Computed values

Zr2CuAsP in P3m1, #156, P = 5 GPa by r2SCAN+SOC → volume 16.7 Å³/atom
Na2GaBO4 in I-4, #82 by DFT-PBEsol → volume 10.7 Å³/atom
CO2 in P42/mnm by SevenNet-0+D3(BJ) (machine-learned potential) (remark: doubtful: it relaxed to a cell whose proportions differ from the given one's by over 8%) → volume 14.4 Å³/atom; vs measured: CO2 (Pa-3): volume = 14.82 Å³/atom (150 K, diffraction)
Sc2FeRu3C2P2 in Cm, #8 by DFT-r2SCAN → volume 13.2 Å³/atom
ZrTe2 in R-3m, #166 by r2SCAN+D3(BJ) → volume 31.9 Å³/atom
HfWCSi in R3m, #160, P = 5 GPa by PET-OMAD-S (machine-learned potential) (remark: doubtful: it relaxed to a cell whose proportions differ from the given one's by over 8%) → volume 13.6 Å³/atom
C3H12AlN in R3m, #160, under biaxial strain of +1.2% in the (11-20) plane by HSE06+D3 → volume 9.5 Å³/atom
InCrO2 in C2/m, #12, under biaxial strain of -0.75% in the (010) plane by DFT-PBEsol → volume 12.3 Å³/atom
Ca2Ag7AuP4 in Pm, #6 by DFT-PBEsol → volume 18.0 Å³/atom
Nb2CoIr in Pmn21, #31, under biaxial strain of -3% in the (010) plane by DFT-PBEsol → volume 15.1 Å³/atom
MgZn3Se4 in Cc, #9 by r2SCAN+D3(BJ)-ATM → volume 23.3 Å³/atom
InAl2C in P63/mmc, #194, P = 2 GPa by DFT-PBEsol → volume 14.4 Å³/atom
CsAuBr2I in I4/mmm by PBEsol+D3(BJ) → volume 33.0 Å³/atom
GdFeGe2 in Cmcm by DFT-r2SCAN (remark: doubtful: it relaxed to a cell whose proportions differ from the given one's by over 8%) → volume 18.7 Å³/atom
Mg2Hg2S3Te in Pmmm by TM → volume 21.4 Å³/atom
scheelite SrWO4 in I41/a, -3.6% biaxial strain in the (110) plane by PET-OMAD-S (machine-learned potential) → volume 13.8 Å³/atom